First-principles data

| Compound | Space group | lab value | Theory | Cell volume per atom [Å³ per atom] |
|---|---|---|---|---|
| HfRhGe | Pnma | - | DFT (r2SCAN) | 16.3 |
| LiCu3S | P4/nmm | - | DFT-PBEsol | 12.5 |
| CsLi2BN2 | I4/mmm | - | DFT-PBEsol | 13.3 |
| Mg5Hg4Sb | P4/mmm | - | DFT-PBEsol | 21.0 |
| KLiZnS2 | I-4m2 | - | DFT (r2SCAN) | 20.5 |
| SrZn2 | P63/mmc | SrZn2 (Imma): volume 24.28 Å³/atom (diffraction) | DFT (r2SCAN) | 22.2 |
| lithium sodium sulfate | I-4 | NaLiSO4 (P31c): volume 11.83 Å³/atom (296 K, diffraction) | DFT (r2SCAN) | 11.8 |
| rubidium dimolybdate | P2_1/c | Rb2Mo2O7 (Ama2): volume 17.76 Å³/atom (293 K, diffraction) | r²SCAN+rVV10 | 15.1 |
| AuTeSe | P2/c | - | r²SCAN+rVV10 | 24.8 |
| BaRh | Cmcm | - | DFT (r2SCAN) | 30.4 |
| sodium tetrabromogallate | I4_1/a | - | r²SCAN+rVV10 | 29.3 |
| BaSrAu2Si2 | P-6m2 | - | DFT (r2SCAN) | 25.8 |
| palladium trichloride | Immm | - | r²SCAN+rVV10 | 21.5 |
| Na2Sr3 | P6_3/mmc | - | DFT (r2SCAN) | 50.9 |
| HfTc2Sb | Fm-3m | - | DFT (r2SCAN) | 16.7 |
| LiMg2 | I4/mmm | - | DFT (r2SCAN) | 20.8 |